We ran r2SCAN on Li2O in Fm-3m (remark: without LO-TO splitting) and found that its highest optical phonon frequency at Γ is 541 1/cm. As measured, it has a highest zone-centre phonon of 520 cm⁻¹ (antifluorite, powder, Raman spectroscopy).
We ran r2SCAN+U on VMgO2 in P4/mmm and found that its formation enthalpy is -2.58 eV atom⁻¹.
When AlRb5O4 in Pca21 is calculated with r2SCAN, the bulk modulus B_0 is 23 GPa.
When anatase-type SnO2 in I41/amd (temperature: 300) is calculated with Boltzmann equation in r2SCAN, the Tr(κ_L)/3 (r2SCAN, T = 300 K) is 24.4 W/mK, the lowest principal lattice thermal conductivity at 300 K from the phonon Boltzmann equation with r2SCAN force constants is 17.97 W/mK, the r2SCAN Boltzmann-transport lattice thermal conductivity anisotropy (highest/lowest direction) at 300 K is 1.53, the mean relative phonon linewidth at 300 K (BTE, r2SCAN) is 0.99 % and the wave-like tunneling fraction of the lattice thermal conductivity at 300 K from the Boltzmann transport equation with r2SCAN is 1.13 %. In the lab, SnO2 (P42/mnm) shows a thermal conductivity of 30.4 W/(m K) (328 K).
We ran r2SCAN on a (01-12)-oriented surface of Re5WTi2 in R-3m and found that its surface energy γ is 3.52 J/m2.
We ran r2SCAN on CdPb2SrO6 in R3 and found that its mass density is 7.91 g/cm^3, its energy relative to competing phases is 13 meV/atom and its cohesive energy of the solid is 4.07 eV atom⁻¹.
We ran r2SCAN on MoHf in Pm-3m and found that its shear modulus μ is 31 GPa and its modulus of elasticity is 87 GPa.
When HgSe in Pnma is calculated with HSE06+D3, the theoretical E_g is 1.48 eV. In experiments on HgSe (F-43m), the band gap is 0.0 eV (zero-gap material).
We ran r2SCAN on Ga6Mg5O14 in P-1 and found that its formation enthalpy is -2.44 eV atom⁻¹.
When V2CaO6 in I4mm is calculated with HSE06, the net magnetic moment μ is 0.00 Bohr magnetons per atom.
When TlBaMg3V3O12 in C2/c is calculated with r2SCAN, harmonic, the lowest zone-center optical phonon frequency from r2SCAN (imaginary modes shown as negative) is 34 1/cm, the largest vibrational wavenumber at the Brillouin-zone centre (r2SCAN, LO shift omitted) is 903 1/cm, the ω_min at cell-doubling q-points (r2SCAN, negative if imaginary) is 32 1/cm, the most negative vibrational frequency with the r2SCAN meta-GGA (0 if all frequencies are real) is 0 1/cm, the highest frequency in the r²SCAN phonon dispersion is 920 1/cm and the first moment of the normalized r2SCAN phonon density of states is 369 1/cm.
We ran PBEsol on PdBe2 in R-3m and found that its bulk modulus B_0 is 175 GPa.
We ran r2SCAN+rVV10 on GaAlS3 in Cm and found that its mean atomic volume is 21.4 Å³ per atom.
We ran PBEsol on CdAu6Y2 in I4/mmm and found that its net magnetic moment μ is 0.00 Bohr magnetons per atom.
When the (100) surface of RbZn2Sb2 in Pnma is calculated with r2SCAN, the surface energy γ is 0.31 J/m2.
We ran r2SCANh on Li2Si(CN2)3 in R-3c and found that its theoretical E_g is 4.58 eV.
When a (130)-oriented surface of AlFeKH6 in C2/m (spin polarization neglected) is calculated with r2SCAN+rVV10 (remark: may be polar), the surface energy γ is 0.44 J/m2.
When a (010)-oriented surface of Nb2LaSrO3N3 in P1 is calculated with r2SCAN, the surface energy γ is 1.47 J/m2.
When TiZrSi2O8 in I-4m2 (temperature: 300) is calculated with Boltzmann equation in PET-MAD, on a structure that the potential relaxed and DFT didn't, the relative weight of the Wigner coherence term in κ_lat at 300 K (BTE with an ML interatomic potential) is 4.20 %, the 4ph share of the total scattering rate of heat-carrying phonons at 300 K (phonon BTE with an ML potential) is 4.6 %, the MLIP-BTE mean free path Λ_50 at 50% thermal conductivity accumulation at 300 K is 27.0 nm, the lattice contribution to the a-axis thermal conductivity at 300 K (MLFF + BTE) is 10.93 W/mK, the κ_L along b at 300 K (BTE, MLIP) is 10.93 W/mK and the lattice thermal conductivity along [001] at 300 K obtained by solving the BTE with MLIP force constants is 12.14 W/mK.
When InGa3O8H4 in Pm is calculated with HSE06, the assured electron density-of-states effective mass (HSE06) is 0.31 m0 and the min[E_CB2(k) − E_CB1(k)] for k near the CBM (HSE06, up to 5 eV) is 2.28 eV.
We ran r2SCAN+rVV10 on Li7Cu3AlGe4 in P-43m and found that its bulk modulus B_0 is 65 GPa.
When In2C3Te3 in P-3m1 is calculated with r2SCAN+rVV10, the shear modulus μ is 20 GPa and the modulus of elasticity is 53 GPa.
We ran vdW-DF3-opt2 on Sn3Sb4 in R-3m and found that its net magnetic moment μ is 0.00 Bohr magnetons per atom.
We ran r2SCAN, at 300 K with vibrations on Th6Y3N8 in P-31m and found that its vibrationally corrected r²SCAN volume at 300 K is 17.52 Å³ per atom.